Computed values

rev-vdW-DF2 predicts that cubic LiScNiSi [F-43m] (under biaxial strain of +1.2% in the (001) plane) has an atomic volume of 13.3 Å3/atom.

r²SCAN+D4 gives CsLaO2 [P63/mmc] an atomic volume of 21.0 Å3/atom.

BLYP predicts that triclinic RuSi4P4 [P1] has an atomic volume of 18.3 Å3/atom.

GGA-PBEsol gives rhombohedral HgCd3SeTe3 [R3m] an atomic volume of 32.8 Å3/atom.

PET-MAD-S 1.6 (machine-learned potential) gives monoclinic Cd3N2 [C2/m] an atomic volume of 15.1 Å3/atom.

PET-OMat-S+D3(BJ) (machine-learned potential) gives trigonal RbHgScF6 [P312] (+2.4% [11-20] uniaxial strain) an atomic volume of 19.3 Å3/atom.

As measured, Ba5Nb4O15 (P-3m1) has a volume of 14.28 Å³/atom (298 K, diffraction). PET-MAD-S 1.6+D3(BJ) (machine-learned potential) gives hexagonal perovskite Ba5Nb4O15 an atomic volume of 14.3 Å3/atom.

HSE03+SOC predicts that rhombohedral Ti6ZrMoC4 [R3m] has an atomic volume of 13.4 Å3/atom.

PET-MAD-S 1.6 (machine-learned potential) gives rhombohedral BaZnCuSi [R3m] an atomic volume of 22.1 Å3/atom.

HSEsol predicts that trigonal Hf2Ti2As [P-3m1] has an atomic volume of 19.3 Å3/atom.

mBEEF predicts that Ta2TiIr [Fm-3m] has an atomic volume of 15.7 Å3/atom.

r²SCAN predicts that monoclinic GaAlInB2N5 [Cm] (under biaxial strain of -0.8% in the (001) plane) has an atomic volume of 9.3 Å3/atom.

r²SCANh gives rhombohedral In2Ga5As6Sb [R3m] an atomic volume of 25.0 Å3/atom.

rVV10 predicts that monoclinic SnGe3S8 [C2/m] has an atomic volume of 21.2 Å3/atom.

HSE gives L12 Mn3Ge [Pm-3m] (+2% biaxial strain in the (001) plane) (remark: doubtful) an atomic volume of 17.2 Å3/atom.

HSE predicts that orthorhombic Nb5Si [Cmmm] has an atomic volume of 17.0 Å3/atom.

LDA gives tetragonal CaMg2Ag4 [I4/mmm] an atomic volume of 18.9 Å3/atom.

r²SCAN gives hexagonal ZrWN2 [P-6] an atomic volume of 11.7 Å3/atom.

PET-OMat-S+D3(BJ) (machine-learned potential) gives CuAu-I ordered InGaAs2 (+2% [001] uniaxial strain) an atomic volume of 25.9 Å3/atom.

HSEsol gives rhombohedral BeCu4S4Te [R3m] an atomic volume of 17.4 Å3/atom.

CAM-B3LYP+SOC gives rhombohedral Ga3AlP2Sb2 [R3m] (+1.2% [11-20] uniaxial strain) an atomic volume of 24.7 Å3/atom.

PET-OMat-S (machine-learned potential) predicts that rhombohedral MgCd3S2Se2 [R3m] (under biaxial strain of +2% in the (0001) plane) has an atomic volume of 22.1 Å3/atom.

r²SCAN+SOC predicts that rhombohedral Ga5Al2P3Sb4 [R3m] (P = 6 GPa) has an atomic volume of 23.2 Å3/atom.

r²SCAN predicts that Sc4Ir2Pt [R-3m] has an atomic volume of 18.8 Å3/atom.

rVV10 gives monoclinic WSn3S5Se3 [Pm] an atomic volume of 24.4 Å3/atom.

LDA predicts that orthorhombic WTi3C4 [Pmm2] has an atomic volume of 10.3 Å3/atom.

rVV10 gives rhombohedral PtSSe [R-3m] an atomic volume of 21.1 Å3/atom.

GGA-PBEsol gives rhombohedral La2PtAu [R-3m] an atomic volume of 27.5 Å3/atom.

HSE gives Nb2BC [Amm2] an atomic volume of 10.8 Å3/atom.

MEAM (force field) predicts that tetragonal Ti3Pd5 [P4/mmm] (under biaxial strain of +3% in the (001) plane) has an atomic volume of 15.6 Å3/atom.

GGA-PBEsol predicts that tetragonal Sr5EuMg2Ag4 [I4/mmm] has an atomic volume of 30.0 Å3/atom.

r²SCAN gives orthorhombic CaLaCoCu [Amm2] an atomic volume of 22.7 Å3/atom.